C12H8AgF6N6P (P-1): theory against experiment

Volume
- calculated, r2SCAN+rVV10: 10.73 Å³/atom
- measured: 11.26 Å³/atom (110 K, diffraction)